{"formula": "LaRhWO6", "sg": "C2/m", "xc": "r2SCAN+U", "remark": "without LO-TO splitting", "top optical phonon [cm-1]": 969}
{"formula": "Rb2BaGeTe4", "sg": "P2_13", "xc": "r2SCAN+rVV10", "net moment [μB/atom]": 0.00}
{"formula": "Si3O2F6", "sg": "C2/c", "xc": "DFT-HSE06", "volume [Å³/atom]": 17.2}
{"formula": "Ca3LaIn4", "sg": "R-3m", "xc": "DFT-r2SCAN", "density [g/cm³]": 5.13, "energy above competing phases [meV/atom]": 5, "cohesive energy [eV/atom]": 3.07, "states at Fermi level [per eV per atom]": 0.54}
{"formula": "Li2Sn2Te3", "sg": "R-3m", "case": "element: Sn", "xc": "a learned potential, harmonic, on a structure that the potential relaxed and DFT didn't", "lowest optical phonon at Γ (negative if imaginary) by a learned potential [cm⁻¹]": 33, "highest phonon at Γ without the LO shift by a learned potential [cm⁻¹]": 301, "lowest phonon among the waves that double the cell (negative if imaginary) by a learned potential [cm⁻¹]": 15, "most imaginary phonon (negative, or 0 if there is none) by a learned potential [cm⁻¹]": 0, "top of the phonon spectrum by a learned potential [cm⁻¹]": 331, "mean phonon frequency by a learned potential [cm⁻¹]": 137}
{"formula": "NiTe2", "sg": "Pa-3", "xc": "DFT-r2SCAN", "volume [Å³/atom]": 22.6, "observed": "NiTe2 (P-3m1): volume = 22.94 Å³/atom (diffraction)"}
{"formula": "KAu3SnSi2Te6", "sg": "R3", "case": "(11-20) surface", "xc": "r2SCAN+rVV10", "remark": "may be polar", "surface energy [J/m2]": 0.33}
{"formula": "Mo3Al2Ge4", "sg": "C2", "xc": "DFT-r2SCAN", "density [g/cm³]": 7.77, "energy above competing phases [meV/atom]": 7, "states at Fermi level [per eV per atom]": 0.51}